{"compound": "YbP2O4Cl", "space_group": "Imma", "method": "r2SCAN", "remark": "the magnetic order is undecided", "magnetic moment [μB per atom]": 0.12}
{"compound": "Mg2NCl", "space_group": "P3m1", "method": "r2SCAN", "volume [Å³ per atom]": 14.3}
{"compound": "Zn3Rb2SiP4", "space_group": "C222", "method": "LAK", "density [g/cm³]": 3.73, "energy above competing phases [meV/atom]": 35}
{"compound": "Sn2NaAs2", "space_group": "R-3m", "method": "r2SCAN", "density [g/cm³]": 5.25, "cohesive energy [eV/atom]": 2.98, "states at Fermi level [per eV per atom]": 0.30}
{"compound": "IrRhLa2", "space_group": "Amm2", "method": "r2SCAN", "magnetic moment [μB per atom]": 0.00}
{"compound": "ZnNaSb", "space_group": "P4/nmm", "method": "PBE", "volume [Å³ per atom]": 25.0, "experiment": "volume 24.61 Å³/atom (diffraction)"}
{"compound": "RuScSr2O6", "space_group": "P21/c", "method": "r2SCAN", "energy to give off O2 [eV per molecule]": 4.83, "mass that the first step gives off as O2 [%]": 9.6}
{"compound": "Fe4MnKCsO9", "space_group": "Cmcm", "method": "r²SCANh", "calculated least direct gap [eV]": 2.26, "density [g/cm³]": 4.65}
{"compound": "NpTl4O5", "space_group": "I4/m", "method": "r2SCAN", "volume [Å³ per atom]": 19.4}
{"compound": "IrLaGe", "space_group": "I41md", "method": "r2SCAN", "formation energy [eV per atom]": -0.94}
{"compound": "Rb3SbO2Cl4", "space_group": "P4/mbm", "method": "DD-r²SCANH with spin-orbit coupling", "excess of the least direct gap over the band gap by DD-r2SCANH [eV]": 0.06}
{"compound": "TiTeI2", "space_group": "C2/m", "method": "HSE06", "calculated band gap [eV]": 0.83}
{"compound": "GaMnRb2O4", "space_group": "I-4", "method": "PBE", "density [g/cm³]": 4.48, "cohesive energy [eV/atom]": 4.22}
{"compound": "ZnPt5P", "space_group": "P4/mmm", "method": "r2SCAN", "density [g/cm³]": 16.96, "energy above competing phases [meV/atom]": -44, "cohesive energy [eV/atom]": 5.22, "states at Fermi level [per eV per atom]": 0.40}
{"compound": "cubic V3Si", "system": "non-spin-polarized", "method": "r2SCAN", "shear modulus [GPa]": 49, "Young's modulus [GPa]": 136, "experiment": "V3Si (Pm-3n): Young's modulus 213 GPa (ultrasonic)"}
{"compound": "AuLiI4", "space_group": "Pc", "method": "optB86b-vdW", "formation energy [eV per atom]": -0.41}